compound  space group  case  method  volume per atom [A^3/atom]  experimental value
FeRuBi$_2$O$_6$  #146  -  PBE  12.8  -
SiGa  #119  -  PBE  17.4  -
C$_5$Si$_3$  #156  at 2 GPa  GFN1-xTB (tight binding)  9.8  -
aluminium tantalate (AlTaO$_4$)  #36  at 10 GPa  MACE-MPA-0 (machine-learned potential)  11.4  AlTaO4 (C2/m) at ambient pressure: volume 11.73 Å³/atom (diffraction)
barium hypomanganate (Ba$_3$Mn$_2$O$_8$)  #166  -  PET-OMat-S (machine-learned potential)  16.3  volume 15.53 Å³/atom (295 K, diffraction)
CaFCl  #129  -  LDA  15.9  volume 17.23 Å³/atom (diffraction)
bismuth oxytelluride (Bi$_2$O$_2$Te)  #139  -  r²SCAN+D4  20.1  -
InHF2  P4/mmm  +3% biaxial strain in the (001) plane  PBE  17.7  -